Computed values

r2SCAN+rVV10 predicts that AlB₂ in P6/mmm, No. 191 has a density of states within about 0.4 eV of the Fermi level of 0.117 states/eV per atom. PBEsol+DMFT gives Ti4GaCuZn6 in P2/m (1 + 1 superlattice) a largest lasting moment of a d shell in the paramagnet of 0.715 μB, a largest instantaneous moment of a d shell of 1.825 μB and a mass enhancement of the quasiparticles of 1.572. DFT (PBEsol) predicts that MnNi5 in Amm2 has a volume of 11 Å³/atom. RPA@r2SCAN gives VWB₂ in Imm2, No. 44 an energy of formation of 0.1 eV/atom. DFT (PBEsol) predicts that MnCoRu₄Sb₂ in P4/mmm, No. 123 (2/2 SL) (remark: not the ground state) has a density of 10.96 g/cm³, a mean distance to the nearest neighbour of 2.634 Å, a lattice constant a of 4.289 Å, a lattice constant c of 12.55 Å, a mean distance from Mn to its 8 nearest neighbours of 2.670 Å and a mean distance from Co to its 8 nearest neighbours of 2.646 Å. EAM (force field) gives Ti₂AgAu in Pmm2, No. 25 (3/3 SL) a volume of 18 Å³/atom. MACE-MPA-0 (machine-learned potential) predicts that CuAuSn in I4/mmm has an energy of formation of -0.1 eV/atom. SevenNet-0 (machine-learned potential) gives Mo2W2Ir2PtAg in Pmm2 (1 + 1 superlattice) an elastic Debye temperature of 252.7 K. DFT (PBEsol) gives AgAuCu₂Co₂Sn₂ in Pmmm, No. 47 (1/1 SL) a volume of 15 Å³/atom. OFR2 gives Hf₄Ni in I4/mmm, No. 139 a density of states within about 0.4 eV of the Fermi level of 1.031 states/eV per atom. PET-OMat-S (machine-learned potential) predicts that Zr₄CoPt in I422, No. 97 has a bulk modulus of 124 GPa. Measurements on Al (Fm-3m) find a volume of 16.41 Å³/atom (diffraction). DFT (PBEsol) gives hexagonal close-packed Al a volume of 16 Å³/atom. DFT (PBEsol) gives Nb₅RuSiGe in Pmm2, No. 25 (1/1 SL) an energy of formation of -0.5 eV/atom. HSE06 hybrid DFT predicts that Y₃Sc₃Zn₂N₂ in R-3m, No. 166 (2/2 SL) (remark: doubtful: it includes the strain energy of another functional's geometry) has an energy of formation of -0.9 eV/atom. PBEsol+DMFT gives Mo₂BC₂ in Imm2, No. 44 a largest lasting moment of a d shell in the paramagnet of 0.142 μB, a largest instantaneous moment of a d shell of 1.728 μB and a mass enhancement of the quasiparticles of 1.118. Experiment gives SnO (P4/nmm) a band gap of 0.7 eV (indirect, approximate). rSCAN gives alpha-SnO in P4/nmm (remark: doubtful: the gap is so narrow that the bands may be crossed or inverted) a calculated band gap of 0.0 eV. HSE06 hybrid DFT gives HfNb2N in P4/nmm a volume of 15 Å³/atom. OFR2 predicts that Hf₄AgHgN₂ in P-6m2, No. 187 (1/1 SL) has a volume of 16 Å³/atom. HSE06 hybrid DFT predicts that CrMnAsP in P2₁, No. 4 (2/2 SL) (remark: doubtful: it relaxed to a cell whose proportions differ from the given one's by over 8%) has a calculated band gap of 0.0 eV. r2SCAN meta-GGA predicts that NbRuO₄ in Cmmm, No. 65 (1/1 SL) has a mean distance from Nb to its 6 nearest neighbours of 2.005 Å. r2SCAN meta-GGA gives CoPt₂Al₂ in Imm2, No. 44 a density of 12.16 g/cm³, a mean distance to the nearest neighbour of 2.469 Å, a lattice constant a of 2.763 Å, a lattice constant b of 3.685 Å, a lattice constant c of 13.50 Å and a mean distance from Pt to its 12 nearest neighbours of 2.754 Å. mBEEF predicts that tetragonal YNbO₄ in I4₁/a, No. 88 has an onset of strong absorption (10 per μm) of 4.697 eV, a reflectance at 589 nm of 14.22 %, a refractive index at 589 nm of 2.211, an extinction coefficient at 589 nm of 0.000, a refractive index at 193 nm of 2.402 and an extinction coefficient at 193 nm of 0.761. In the lab, MgWO4 (P2/c) shows a volume of 11.00 Å³/atom (diffraction). r2SCAN+rVV10 predicts that wolframite-type MgWO₄ has a volume of 11 Å³/atom. r2SCAN meta-GGA predicts that LaFeAl3 in Pm-3m has a density of states within about 0.4 eV of the Fermi level of 0.333 states/eV per atom.